Computed values

LiSrAlIn₂P₄ (space group P-42m, no. 111)
functional: r2SCAN+D3(BJ)
calculated band gap: 1.07 eV

Ta2NbW3C5 (space group P1)
functional: DFT-PBEsol
D(E) averaged from about 0.4 eV below to about 0.4 eV above E_F: 0.386 states/eV per atom
energy of mixing ΔE_mix (reference states: Nb₃W₃C₅ and Ta₃W₃C₅, both in space group Cm): -2.086 meV per atom

Ni₃In₂Bi₂(001) (space group C2/m, no. 12), 15.4 Å slab
functional: DFT-PBE
workfunction: 3.83 eV

ZnWO₄ (space group C2/c, no. 15), 2D form, 1-layer
functional: PBE+D3(BJ)
mean nearest-neighbour distance: 1.856 angstrom
geometric thickness (center to center of the outermost atoms): 4.463 angstrom
lattice constant a: 4.796 angstrom
b-axis lattice constant: 4.832 angstrom

Na₃Ag₂F₅(010) (space group Immm, no. 71), 7.3 Å slab
functional: DFT-PBE
mean nearest-neighbour distance: 2.385 angstrom
film thickness (nucleus to nucleus): 5.038 angstrom
min. internuclear distance: 2.319 angstrom

FeNiB₂(010) (space group Pmn2₁, no. 31), 15.6 Å slab
functional: DFT-r2SCAN
remark: doubtful
D(E) averaged from about 0.2 eV below to about 0.2 eV above E_F: 0.451 states/eV per atom

Bi₃SbSeTe₅ (space group Cm, no. 8), 2D form, 1-layer
functional: PBE+D3(BJ)
effective mass of electrons: 0.10 m_0

rock-salt TiN
functional: DFT-PBE
remark: doubtful: it includes the strain energy of another functional's geometry
heat of formation: -1.94 eV/atom
measured: formation enthalpy = -80.5 kcal/mol (face-centred cubic)

MgCuO₂(001) (space group I4₁/amd, no. 141), 6.8 Å slab
functional: PW91
workfunction: 4.41 eV

NiZnAl4 (space group I422), Ga substituting for Zn, 1 in 4
functional: PET-MAD-S 1.6 (machine-learned potential)
substitution energy E_sub: 0.18 eV

PtCuO₂(110) (space group Pmna, no. 53), 4.9 Å slab
functional: DFT-PBE
remark: doubtful: it includes the strain energy of another functional's geometry
surface formation energy: 1.15 J m⁻²

Zn5S4Te (space group I-4m2), (100) surface, 6.0 Å film
functional: DFT-PBE
EA: 3.71 eV

PdPtSTe (space group Pmm2, no. 25), neutral Te monovacancy (V_Te), 32-atom simulation cell, with respect to the elemental phases
functional: DFT-PBEsol
formation enthalpy: 3.08 eV

SbAsO4 (space group P21/m)
functional: SevenNet-0+D3(BJ) (machine-learned potential)
volume per atom: 14.9 Å3/atom
measured: volume = 14.65 Å³/atom (diffraction)

NdRh₂Si₂(100) (space group I4/mmm, no. 139), 6.1 Å slab
functional: optB88-vdW
remark: doubtful
D(E) averaged from about 0.2 eV below to about 0.2 eV above E_F: 0.619 states/eV per atom

Nb₃Ga₂ (space group P4/mbm, no. 127)
functional: DFT-PBEsol
D(E) averaged from about 0.4 eV below to about 0.4 eV above E_F: 0.419 states/eV per atom

FeSe (space group P4/nmm), sheet, 2 layers
functional: rev-vdW-DF2
remark: doubtful
mean nearest-neighbour distance: 2.300 angstrom
geometric thickness (center to center of the outermost atoms): 8.313 angstrom
average interlayer distance d: 5.499 angstrom

La2GaAlO6 (space group R-3)
functional: vdW-DF-C09
calculated largest spacing between adjacent energy levels near the Fermi level: 4.310 eV
calculated HOMO-LUMO energy gap ΔE_HL: 4.310 eV

sylvanite (AuAgTe₄)
functional: DFT-PBEsol
lattice constant a: 8.848 angstrom
b-axis lattice constant: 4.365 angstrom
cell parameter along the c axis: 10.10 angstrom
measured: b = 4.478 Å (X-ray structure refinement, on the paper's own axes)

CsCuO (space group Cmcm, no. 63), F substituting for O (F_O), 12.5% F substitution
functional: DFT-PBE
total spin moment per cell: 1 μB
maximum local spin moment: 0.337 μB

YInScAlO6 (space group R3)
functional: DFT-r2SCAN
heat of formation: -3.17 eV/atom

InGaAl₂O₆ (space group R3, no. 146), neutral Ga antisite on the Al site (Ga_Al) (site 2 of 2), 40-atom simulation cell, with respect to the elemental phases
functional: PW91
remark: doubtful: it includes the strain energy of another functional's geometry
formation enthalpy: 3.17 eV

FeCo₃PtNi₃ (space group P-4m2, no. 115)
functional: DFT-PBEsol
lattice constant a: 3.574 angstrom
cell parameter along the c axis: 6.979 angstrom

CdFeBr₄ (space group C2/m, no. 12), 2D form, 1-layer
functional: DFT (LDA)
net spin moment: 0.67 Bohr magnetons per atom